{"compound": "MgMoCu2", "space_group": "P4/mmm", "method": "DFT-r2SCAN", "atomic volume [Å3/atom]": 14.1}
{"compound": "AsGa6Sb5", "space_group": "Pmm2", "method": "PET-MAD-S 1.6 (machine-learned potential)", "atomic volume [Å3/atom]": 27.8}
{"compound": "CsTeTl", "space_group": "P3m1", "method": "MS2", "atomic volume [Å3/atom]": 45.2}
{"compound": "O3Sr2Zn", "space_group": "Immm", "method": "DFT-r2SCAN", "atomic volume [Å3/atom]": 14.7}
{"compound": "CdI2-type HfSe2", "system": "-1% uniaxial strain along [0001]", "method": "SCAN+rVV10", "atomic volume [Å3/atom]": 24.8}
{"compound": "AsCa2O7V", "space_group": "Cm", "system": "+1% uniaxial strain along [100]", "method": "DFT-r2SCAN", "atomic volume [Å3/atom]": 14.6}
{"compound": "half-Heusler RhSnTa", "method": "DFT (LDA)", "atomic volume [Å3/atom]": 18.7}
{"compound": "CCu3", "space_group": "R-3c", "method": "DFT-PBEsol", "atomic volume [Å3/atom]": 10.9}
{"compound": "alpha′-Ag3In", "space_group": "Pm-3m", "method": "HISS", "atomic volume [Å3/atom]": 18.6, "experimental value": "volume 17.79 Å³/atom (diffraction)"}
{"compound": "HNa", "space_group": "Fm-3m", "method": "PET-OMAD-S (machine-learned potential)", "atomic volume [Å3/atom]": 13.8, "experimental value": "volume 14.53 Å³/atom (diffraction)"}
{"compound": "Au2CdSe4Si", "space_group": "I-42m", "method": "DFT (LDA)", "atomic volume [Å3/atom]": 24.2}
{"compound": "ordered Mg0.2Zn0.8Se0.2Te0.8", "space_group": "Imm2", "system": "-1.2% uniaxial strain along [001]", "method": "DFT (LDA)", "atomic volume [Å3/atom]": 27.1}
{"compound": "GeNiTi", "space_group": "P-62m", "method": "DFT (LDA)", "atomic volume [Å3/atom]": 13.2}
{"compound": "CuRuTi2", "space_group": "Fm-3m", "method": "DFT-HSE06", "atomic volume [Å3/atom]": 14.3}
{"compound": "AsCaIZn", "space_group": "R-3m", "method": "rVV10", "atomic volume [Å3/atom]": 28.0}
{"compound": "As7BGa5In", "space_group": "R3m", "system": "-3% uniaxial strain along [0001]", "method": "DFT-r2SCAN", "atomic volume [Å3/atom]": 21.9}
{"compound": "ordered Zr0.75Ti1.25N", "space_group": "Imm2", "method": "SG4", "atomic volume [Å3/atom]": 13.4}
{"compound": "Br5ClCs2Pb", "space_group": "I4mm", "method": "DFT (LDA)", "atomic volume [Å3/atom]": 32.2}
{"compound": "RuTa2Zr", "space_group": "P4mm", "method": "DFT-r2SCAN", "atomic volume [Å3/atom]": 17.8}
{"compound": "K3TaO8", "space_group": "I-42m", "method": "DFT-PBEsol", "atomic volume [Å3/atom]": 15.0}
{"compound": "SrMg2Cu", "space_group": "R3m", "method": "r2SCAN+SOC", "atomic volume [Å3/atom]": 27.2}
{"compound": "CGe3Pb2", "space_group": "Cm", "system": "at 6 GPa", "method": "MACE-MPA-0 (machine-learned potential)", "atomic volume [Å3/atom]": 22.3}
{"compound": "ThSi2-type Si2Y", "space_group": "I41/amd", "system": "-1.5% biaxial strain in the (110) plane", "method": "PET-OMat-S (machine-learned potential)", "atomic volume [Å3/atom]": 18.9, "experimental value": "unstrained Si2Y (P6/mmm): volume 17.53 Å³/atom (diffraction)"}
{"compound": "W2MoS6", "space_group": "Cm", "method": "r2SCAN+D3(BJ)", "atomic volume [Å3/atom]": 17.9}